Computed values

* ZrTi<sub>2</sub> [C2/m, no. 12]: DFT (r2SCAN) formation energy 0.06 eV per atom
* Cu2Be4SiO8 [P42/mcm]: r2SCAN+U formation energy -2.40 eV per atom
* MgAs<sub>2</sub>Br<sub>2</sub> [R-3m, no. 166]: HSE06+D3 formation energy -0.94 eV per atom
* BeSiN<sub>2</sub> [R3m, no. 160]: DFT (r2SCAN) formation energy -1.23 eV per atom
* CsBa<sub>7</sub>Ta<sub>4</sub>Nb<sub>4</sub>O<sub>24</sub> [P4mm, no. 99]: DFT (r2SCAN) formation energy -3.09 eV per atom
* Li<sub>2</sub>ScZrSb<sub>8</sub>O<sub>15</sub>N [C2, no. 5]: r2SCAN+rVV10 formation energy -1.88 eV per atom
* Ni5O8 [Imm2]: r2SCAN+U formation energy -0.85 eV per atom
* RbScTi<sub>2</sub>O<sub>6</sub> [R-3, no. 148]: PBE0 formation energy -3.15 eV per atom
* Ti<sub>2</sub>TaWC<sub>4</sub> [P2/m, no. 10]: DFT (r2SCAN) formation energy -0.70 eV per atom
* (C2H6)(CH4)(HCl)2(PCl2F) [P-1]: r2SCAN+rVV10 formation energy -0.53 eV per atom
* tetragonal SiS<sub>2</sub>: hybrid DFT (HSE06) formation energy -0.71 eV per atom [experiment: SiS2 (Ibam): formation enthalpy = -250 kJ/mol (298 K, thermochemical tables)]
* NaLi(N3)2 [Pnma]: r2SCAN+rVV10 formation energy -0.17 eV per atom
* La<sub>2</sub>Zn<sub>17</sub> [R-3m, no. 166]: DFT (r2SCAN) formation energy -0.30 eV per atom [experiment: formation enthalpy = -473.2 kJ/mol (powder, 298 K, solution calorimetry in liquid tin)]
* WMoB8 [P-6m2]: DFT (r2SCAN) formation energy -0.25 eV per atom
* Na5LiAl2F12 [R-3]: DFT (r2SCAN) formation energy -3.40 eV per atom
* Sm<sub>2</sub>Hg<sub>2</sub>W<sub>3</sub>O<sub>12</sub>(SO<sub>4</sub>) [P1, no. 1]: r2SCAN+rVV10 formation energy -2.32 eV per atom
* Li2Ni5TiO8 [Immm]: DFT (r2SCAN) formation energy -1.79 eV per atom
* Na<sub>2</sub>MgNb<sub>4</sub>O<sub>8</sub> [P2/m, no. 10]: hybrid DFT (HSE06) formation energy -2.45 eV per atom
* Ti3PtN [Pm-3m]: DFT (r2SCAN) formation energy -1.34 eV per atom
* YRhO<sub>3</sub> [Pnma, no. 62]: DFT (r2SCAN) formation energy -2.45 eV per atom
* CaSn2Te3 [P-3m1]: r2SCAN+rVV10 formation energy -0.79 eV per atom
* Ba<sub>3</sub>AlSb<sub>3</sub> [Cmce, no. 64]: r2SCAN+rVV10 formation energy -1.14 eV per atom
* HfAl<sub>2</sub>Ge [I4/mmm, no. 139]: DFT (r2SCAN) formation energy -0.38 eV per atom
* AgZn<sub>2</sub>AlTe<sub>4</sub> [I-42m, no. 121]: DFT (r2SCAN) formation energy -0.50 eV per atom
* Co<sub>4</sub>Sn<sub>6</sub>Te<sub>3</sub>S<sub>3</sub> [R-3, no. 148]: DFT (r2SCAN) formation energy -0.27 eV per atom
* SOF<sub>2</sub> [Pca2<sub>1</sub>, no. 29]: HSE06+D3 formation energy -1.58 eV per atom
* Zn3Se2Cl2 [P-4m2]: hybrid DFT (HSE06) formation energy -1.06 eV per atom
* W<sub>3</sub>S<sub>4</sub> [R-3, no. 148]: DFT (r2SCAN) formation energy -0.59 eV per atom
* NaNb<sub>2</sub>CN<sub>2</sub> [P6<sub>3</sub>/mmc, no. 194]: DFT (r2SCAN) formation energy -0.83 eV per atom
* Cs<sub>2</sub>AgAu [Fm-3m, no. 225]: r2SCAN+rVV10 formation energy -0.08 eV per atom
* TbBeGe [P6<sub>3</sub>/mmc, no. 194]: DFT (r2SCAN) formation energy -0.76 eV per atom
* Cu<sub>8</sub>ZnCoTa<sub>6</sub>O<sub>24</sub> [R3, no. 146]: DFT (r2SCAN) formation energy -1.96 eV per atom